First-principles data

According to GFN1-xTB (tight binding), 2H-indium(III) arsenide has a Voigt–Reuss–Hill shear modulus of 14.56 GPa, a polycrystalline Young's modulus (Hill) of 40.00 GPa, a C11 of 72.76 GPa, a C12 of 44.92 GPa, a C13 of 37.64 GPa and a C33 of 91.09 GPa. In experiments on InAs (F-43m), the shear modulus is 28 GPa and the Young's modulus is 74 GPa.
According to DFT (PBE), trigonal Ru-Rh-Co compound RuRhCo₂ (space group P3m1, trigonal) (remark: doubtful: it includes the strain energy of another functional's geometry) has a formation energy of 0.1 eV/atom.
According to PET-OMAD-S (machine-learned potential), tetragonal ordered Zr₀.₅Ti₀.₅N (space group P4/mmm, tetragonal) has a volume of 11 Å³/atom.
At the r2SCAN meta-GGA level, trigonal tantalum niobium carbide (TaNbC) (space group P3m1, trigonal) (remark: doubtful) shows an average electron speed at the Fermi level of 3.566 10⁵ m/s.
At the DFT (PBE) level, rhombohedral Ni-Fe compound NiFe (space group R3̄m, rhombohedral) shows a D(E) averaged from about 0.2 eV below to about 0.2 eV above E_F of 0.909 states/eV per atom, an average electron speed at the Fermi level of 3.432 10⁵ m/s, a degree of spin polarisation around E_F of -62.39 %, a maximum site-projected spin moment of 2.551 μB and a total-energy difference E − E_P4/mmm of 71.36 meV/atom. As measured, NiFe (alloy, Fm-3m) has an ordered moment of 2.6 μB (for Fe, neutron diffuse scattering).
At the DFT (PBEsol) level, trigonal AsCuS₂ (space group P3m1, trigonal) (remark: doubtful) shows a conduction-band effective mass of 0.16 m_e.
According to DFT (PBEsol), CdMgTe2 (space group P3m1) has a conduction-band effective mass of 0.11 m_e.
According to DFT (PBE), trigonal LaLuO₂S (space group P3m1, trigonal) (ε_biax = -1.5% in the (0001) plane) has a strain energy per atom of 4.423 meV/atom and a mean in-plane stress σ_∥ (positive = tensile) of -2.122 GPa.
According to r2SCAN meta-GGA, YCrO3 (space group Pnma) (+2% biaxial strain in the (100) plane) (remark: not the ground state) has a length of lattice vector a of 5.450 Å, a unit cell dimension b of 7.704 Å, a c lattice constant of 5.351 Å, a crystallographic density D_x of 5.584 g/cm³, a mean NN distance of 2.053 Å and a min. Y–1NN distance of 2.253 Å. Experimentally, YCrO3 (orthorhombic perovskite, Pnma) has a = 5.52, b = 7.53, c = 5.239 Å (300 K, Pnma setting, neutron powder diffraction, on the paper's own axes). Experimentally, unstrained YCrO3 (Pnma) has a density of 5780 kg/m³.
At the DFT-LDA level, MgZn7S8 (space group P3m1) shows a formation energy of -1.0 eV/atom.
According to GFN1-xTB (tight binding), rock-salt cuprous chloride has a Voigt–Reuss–Hill shear modulus of 25.37 GPa, a polycrystalline Young's modulus (Hill) of 69.22 GPa, a C11 of 140.5 GPa, a C12 of 57.31 GPa and a C44 of 18.02 GPa. In experiments on CuCl (F-43m), the Young's modulus is 24.8 GPa. In experiments on CuCl (zincblende, F-43m), the shear modulus is 8.78 GPa (Hill average from single-crystal stiffnesses, ultrasonic pulse).
At the MACE-MPA-0 (machine-learned potential) level, spinel CdY₂Se₄ shows a volume of 30 Å³/atom.
At the DFT (PBE) level, orthorhombic ordered Sn₀.₅Si₀.₅O₂ (space group Pmn2₁, orthorhombic) (ε_biax = +1.2% in the (001) plane) shows a calculated minimum vertical band gap of 1.568 eV.
At the AM05 level, trigonal BiAlPAs (space group P3m1, trigonal) shows a D(E) averaged from about 0.2 eV below to about 0.2 eV above E_F of 0.132 states/eV per atom.
According to MACE-MPA-0 (machine-learned potential), orthorhombic ordered Sn₀.₂₅Ge₀.₅Si₀.₂₅O₂ (space group Cmmm, orthorhombic) has a compression modulus of 212 GPa.
According to DFT (PBEsol), rhombohedral barium iron hafnium oxide (BaFe₂HfO₆) (space group R3, rhombohedral) (ε_biax = -3.6% in the (0001) plane, all other strains zero) (remark: doubtful) has a conduction-band effective mass of 5.00 m_e.